| crystal | space group | case | theory | remark | result | experiment |
|---|---|---|---|---|---|---|
| GeSSe | - | sheet, at the lattice parameters of SnSSe | optB88-vdW | doubtful | ionisation energy 6.6 eV | - |
| zinc-blende aluminum antimonide | - | - | LDA | - | B0 56 GPa | bulk modulus = 58.2 GPa |
| 6H-zinc sulfide | - | initial structure: P63mc, variant 2 | SevenNet-l3i5+D3(BJ) (machine-learned potential) | - | B0 76 GPa | ZnS (sphalerite, F-43m): bulk modulus = 75.2 GPa |
| cubic Al4Co3Ni | Im-3m, no. 229 | - | PBE | - | average volume per atom 12 Å^3/atom | - |
| trigonal HgPt2S3 | P-3m1, no. 164 | - | PBEsol | - | formation energy from the elements -0.4 eV/atom | - |
| monoclinic CaMnO5Si | C2/c, no. 15 | - | r2SCAN | - | calculated band gap on the k-point mesh, which may exceed the true gap (0 if below 0.1 eV) 1.07 eV | - |
| anatase hafnium oxide | - | - | HSE06@PBE | - | calculated energy band gap 6.3 eV | HfO2 (phase not stated): band gap = 5.68 eV |
| orthorhombic CdCrMgO4 | Imma, no. 74 | - | r2SCAN | - | largest on-site spin moment 2.350 μB | - |
| trigonal Ga2Ge2Te5 | P-3m1, no. 164 | biaxially strained by -1.2% in the (0001) plane | r²SCAN+rVV10 | - | average in-plane stress (σxx + σyy)/2 (tensile > 0) -1.248 GPa | - |
| hexagonal Fe4TaY | P-6m2, no. 187 | spin-paired calculation | PBE | - | length of lattice vector a 4.867 Å; length of lattice vector c 8.066 Å; calculated density 9.901 g/cc; average nearest-neighbor distance 2.543 Å | - |
| ThPt2Ge2 | I4/mmm | - | PBEsol | - | DOS within ~0.2 eV of EF 0.488 states/eV per atom | - |
| orthorhombic Au3Ni3Sn2 | Pmm2, no. 25 | - | PBEsol | - | calculated density 13.35 g/cc; average nearest-neighbor distance 2.658 Å; length of lattice vector a 4.345 Å; unit-cell parameter b 5.711 Å; length of lattice vector c 5.033 Å; mean distance between the gold site and the 12 closest atoms 2.837 Å | - |